Computed values

- HSO₃F (P2₁2₁2₁): r²SCAN+rVV10 minimum hydrogen–oxygen bond distance d_min 1.01 Å, minimum sulfur–oxygen bond distance d_min 1.42 Å, minimum sulfur–fluorine bond distance d_min 1.56 Å
- FePO₄ (C222₁): HSE largest unsigned sphere-projected magnetic moment among iron sites 3.89 μB, largest unsigned sphere-projected magnetic moment among oxygen sites 0.12 μB [expt.: FePO4 (Pnma): ordered moment = 4.15 μB (for Fe, at 2 K, by neutron diffraction, on a powder)]